DFT results

Within r²SCAN, beta-LiAl [Fd-3m] (+3% uniaxial strain along [111], other dimensions held) is found to have a resistivity ρ at 300 K of 33.0 uOhm cm. When unstrained LiAl (NaTl type, Fd-3m) is measured, the resistivity is 10 μΩ cm (approximate value). MoCu2Al [F-43m, #216] was studied in PBEsol, where its B0 equals 162 GPa. ordered Ga0.5Al0.5N [P4/mmm, #123] (biaxially strained by +1.2% in the (001) plane) was studied in PBEsol, where its G_VRH equals 176.8 GPa, its isotropic Young's modulus in the Voigt–Reuss–Hill (VRH) scheme equals 423.8 GPa, its elastic stiffness c11 equals 497.6 GPa, its elastic stiffness c12 equals 8.52 GPa and its elastic stiffness c13 equals 170.6 GPa. zinc-blende GaAs [F-43m] (at 6 GPa) was studied in PBE, where its average electron effective mass equals 0.04 mₑ. Experimentally, GaAs (zinc blende, F-43m) at ambient pressure has an electron mass of 0.067 m_e (literature value). ZrVC2 [R3m, #160] was studied in SCAN, where its density of states within about 0.2 eV of the Fermi energy equals 0.542 states/eV per atom and its mean Fermi speed equals 2.923 10⁵ m/s. SiSe2 [P41212, #92] was studied in PBEsol, where its orientationally averaged effective hole mass (harmonic average) equals 0.495 mₑ, its G_VRH equals 16.50 GPa, its isotropic Young's modulus in the Voigt–Reuss–Hill (VRH) scheme equals 39.62 GPa, its elastic stiffness c11 equals 55.34 GPa and its elastic stiffness c12 equals 1.44 GPa. cubic CdTe (biaxially strained by -0.5% in the (110) plane) was studied in PBE, where its orientationally averaged effective hole mass (harmonic average) equals 0.155 mₑ. When unstrained CdTe (zincblende, F-43m) is measured, the hole mass is 0.63 m_e (300 K). rock-salt CaO [Fm-3m] was studied in GW (G0W0@PBE), where its computed band gap equals 5.94 eV. In the lab, it shows a band gap of 7.0 eV. Within PET-OMAD-S (machine-learned potential), NiAs-type PtSn [P63/mmc] (at 6 GPa) (remark: without LO-TO splitting) is found to have a highest phonon wavenumber at q = 0 (without LO–TO splitting) of 205 cm^-1. famatinite-type In0.25Ga0.75P (same cell size and shape as InAl3P4) was studied in SCAN, where its computed band gap equals 1.75 eV. Within PBE+D3, ordered Mg0.5Hg0.5S [P-4m2, #115] (biaxially strained by +2% in the (001) plane) is found to have an orientationally averaged effective hole mass (harmonic average) of 0.386 mₑ, a strain-induced change in total energy of 2.057 meV per atom and an avg. in-plane stress (+ = tension) of 0.678 GPa. wurtzite AlN (biaxially strained by +0.5% in the (10-10) plane) was studied in GLLB-SC, where its average electron effective mass equals 0.32 mₑ. Within PET-OMat-S (machine-learned potential), ZrWSi [P3m1, #156] is found to have an elastic stiffness c44 of 80.78 GPa, a νH of 0.358, a longitudinal wave velocity of the polycrystalline aggregate of 4.700 km s⁻¹, a polycrystalline shear wave velocity of 2.207 km s⁻¹ and a Debye temperature (elastic) of 280.5 K. Within PBE, Ga3P2As [I-4m2, #119] is found to have a computed band gap of 1.41 eV. Hf2Ge [I4/mcm, #140] was studied in PBEsol, where its average volume per atom equals 18.8 Å3/atom. fluorite-type HgF2 was studied in PBEsol, where its softest optical mode frequency at q = 0 (negative if unstable) equals 192.8 cm^-1.